compound & symmetry & case & functional & remark & result & lab value \\
\hline
Ag2PO4 & Fddd & - & AM05 & - & density of states within about 0.4 eV of the Fermi level 0.346 states/eV per atom & - \\
monoclinic Fr4IrO4 & C2/m & - & DFT (PBEsol) & not the ground state; doubtful & largest spin moment on one atom 1.263 μB & - \\
tetragonal scandium nickel borocarbide(100) surface & I4/mmm & 10.0-Å-thick slab & DFT (PBEsol) & - & density of states within about 0.2 eV of the Fermi level 0.509 states/eV per atom & - \\
tetragonal NbAu4(101) surface & I4/mmm & 8.6-Å-thick slab & PET-OMat-S (machine-learned potential) & - & surface energy 1.24 J/m² & - \\
TaSnSe2 & P-6m2 & - & DFT (PBEsol) & - & volume 22.8 Å³ per atom & - \\
monoclinic La2PdAl2(001) surface & C2/m & 9.2-Å-thick slab & rev-vdW-DF2 & - & density of states within about 0.2 eV of the Fermi level 1.008 states/eV per atom & - \\
tetragonal YZrAs & P4/nmm & substitutional P on the As site (P_As), substitution level 1/8 & DFT (PBEsol) & - & density of states within about 0.4 eV of the Fermi level 0.803 states/eV per atom & - \\
orthorhombic CdHg2STe2 & Imm2 & - & PET-OMat-S (machine-learned potential) & - & lowest optical phonon at the zone centre (negative if imaginary) 15.46 cm⁻¹ & - \\
hexagonal HfZrCS & P-6m2 & neutral S vacancy (V_S) (next to 6 Zr), 32-atom host supercell, chemical potentials taken from the elemental phases & DFT (PBEsol) & - & defect formation energy 4.33 eV & - \\
orthorhombic HfTi2N2(010) surface & Immm & 6.1-Å-thick slab & DFT (PBEsol) & - & surface energy 2.03 J/m² & - \\
trigonal KNaCu2Te2(11-20) surface & P-3m1 & 6.6-Å-thick slab & DFT (LDA) & - & electron affinity 3.11 eV & - \\
monoclinic manganese pyroarsenate(110) surface & C2/m & 10.4-Å-thick slab & DFT (r2SCAN) & not the ground state & surface energy 0.50 J/m² & - \\
rhombohedral Ti2Ru3Sb2(11-20) surface & R3m & 4.4-Å-thick slab & N12 & - & electron affinity 3.72 eV & - \\
rhombohedral MoWRu6Ge8 & R3 & - & SCAN+rVV10 & doubtful: it includes the strain energy of another functional's geometry & energy of formation -0.25 eV per atom & - \\
orthorhombic Ti3ZnAl & Cmcm & - & PET-OMat-S (machine-learned potential) & - & energy of formation -0.26 eV per atom & - \\
Pt2ZnGa2 & P-3m1 & Ag substituting for Zn, 1 in 6 & PET-OMAD-S (machine-learned potential) & - & substitution energy 1.01 eV & - \\
Ti8In & I4/mmm & (001) surface, 3.9 Å film & r2SCAN+rVV10 & - & surface energy 1.86 J/m² & - \\
hexagonal K2Mo3As3 & P-6m2 & neutral native Mo interstitial (Mo_i), 32-atom host supercell, chemical potentials taken from the elemental phases & DFT (LDA) & doubtful: it includes the strain energy of another functional's geometry & defect formation energy 2.38 eV & - \\
trigonal SrCa2Te3 & P-3m1 & substitutional P on the Te site (P_Te) (next to 6 Ca), 16.7% P-doped & mBEEF & - & net spin moment of the cell 1 μB & - \\
monoclinic Li4Al2GaBSe8 & C2 & - & hybrid DFT (HSE06) & - & energy of mixing from Li2AlBSe4 and Li2AlGaSe4 in the I-4 structure 9.932 meV/atom & - \\
orthorhombic Ti5Si & Cmmm & substitutional Mn on the Ti site (Mn_Ti) (site 1 of 3), substitution level 1/30 & DFT (LDA) & - & density of states within about 0.4 eV of the Fermi level 1.343 states/eV per atom & - \\
hcp calcium & - & - & OFR2 & - & volume 41.5 Å³ per atom & Ca (Fm-3m): volume 43.34 Å³/atom (diffraction) \\
tetragonal Hf2FeCu(110) surface & P4/mmm & 6.6-Å-thick slab & DFT (r2SCAN) & doubtful & surface energy 1.99 J/m² & - \\
CsCdAs & P4/nmm & (100) surface, 13.8 Å film & DFT (r2SCAN) & - & electron affinity 2.19 eV & - \\
trigonal TiTaC & P3m1 & - & DFT (PBEsol) & - & density of states within about 0.4 eV of the Fermi level 0.752 states/eV per atom & - \\
Ni5Si & P-62m & Mn substituting for Ni (next to 9 Ni and 3 Si), 1 in 30 & DFT (r2SCAN) & doubtful & substitution energy -0.46 eV & - \\
tetragonal Hf2Ge & I4/mcm & substitutional Ni on the Ge site (Ni_Ge), substitution level 1/8 & DFT (r2SCAN) & - & density of states within about 0.4 eV of the Fermi level 0.620 states/eV per atom & - \\
MnNiSe2 & P-3m1 & neutral Ar interstitial, 36-atom cell & hybrid DFT (HSE06) & doubtful & net spin moment of the cell 27 μB; largest spin moment on one atom 4.405 μB & - \\
trigonal BaHfV2O8 & P-3m1 & substitutional W on the vanadium site (W_V), substitution level 1/6 & DFT (PBEsol) & doubtful: the moment doesn't fit the electron count, so bands are partly filled on this k-mesh & calculated widest gap near the Fermi level 3.238 eV; calculated gap between filled and empty levels 0.000 eV & - \\
tetragonal TaPt14Cu & P4/mmm & - & DFT (PBEsol) & - & bulk modulus 280 GPa & - \\
orthorhombic triiron aluminide & Immm & - & DFT (PBEsol) & - & lattice constant a 4.004 Å; lattice constant b 4.005 Å; lattice constant c 5.657 Å; density 7.121 g/cm³; mean distance to the nearest neighbour 2.451 Å; mean distance from Fe to its 8 nearest neighbours 2.451 Å & Fe3Al (DO3, Fm-3m): density 6.72 g/cm³ (listed for Cr-containing Fe3Al (about 5% Cr, minor Mo, Nb, Zr, B)) \\
tetragonal MnGaGe & P4/nmm & substitutional Re on the Ge site (Re_Ge), substitution level 1/8 & N12 & doubtful: it includes the strain energy of another functional's geometry & substitution energy 1.84 eV & - \\